DFT results

At the HSE level, RbUO$_3$Cl (space group P2$_1$/m, #11) ([100] axis strained uniaxially by +3%) shows a theoretical smallest direct gap of 3.835 eV.
According to r2SCAN+rVV10, LaBiAl$_2$O$_6$ (space group P4/mmm, #123) has a mean electron effective mass of 0.43 electron masses.
In the lab, SiO2 (amorphous, glass) shows a formation enthalpy of -903.49 kJ/mol. At the GGA-PBEsol level, fluorite-type SiO2 (space group Fm-3m) shows a formation energy of -1.8 eV per atom.
In the lab, unstrained Fe (Im-3m) shows a volume of 11.78 Å³/atom (diffraction). According to GGA-PBEsol, hcp Fe (space group P6$_3$/mmc, #194) ([1$\bar{1}$00] axis strained uniaxially by +3%) has a volume of 10 Å³ per atom.
According to r²SCAN, Mg$_2$Ni$_2$Si$_3$ (space group C2/m, #12) ([100] axis strained uniaxially by -2%) has a density of states within about 0.2 eV of the Fermi level of 0.274 states/eV per atom, an energy relative to the unstrained cell of 3.481 meV/atom and a uniaxial stress, positive in tension of -3.978 GPa.
At the r2SCAN+rVV10 level, ZnGaAlS4 (space group I-4) (-2.4% biaxial strain in the (001) plane) (remark: doubtful) shows a mean electron effective mass of 0.30 electron masses.
According to LDA (VWN)+SOC, a two-dimensional crystal of ZrSnSe$_4$ (biaxially strained in plane by -0.5%) has a density of states within about 0.2 eV of the Fermi level of 0.225 states/eV per atom.
According to GGA-PBEsol, ZnTl$_3$AsSe$_4$ (space group P1, #1) ((001) in-plane biaxial strain of +0.5%) has a volume of 28 Å³ per atom.
According to SevenNet-l3i5 (machine-learned potential), MnGaAl (space group P42/mmc) has a shear modulus (Hill average) of 53.37 GPa, a Young's modulus (Hill average) of 136.3 GPa, an elastic constant C11 of 208.9 GPa, an elastic constant C12 of 24.12 GPa, an elastic constant C13 of 62.15 GPa and an elastic constant C33 of 202.4 GPa.
At the rev-vdW-DF2 level, HfSn$_2$S$_5$Se (space group Cm, #8) (P = 1.5 GPa) shows a theoretical band gap of 0.4 eV.
At the GGA-PBEsol level, Cm$_3$CdO$_4$ (space group R$\bar{3}$m, #166) shows a lattice constant a of 6.907 Å, a lattice constant c of 8.554 Å, a density of 12.94 g/cm³ and a mean distance to the nearest neighbour of 2.451 Å.
According to MACE-MPA-0 (machine-learned potential), IrAu$_7$ (space group Fm$\bar{3}$m, #225) has a formation energy of 0.2 eV per atom.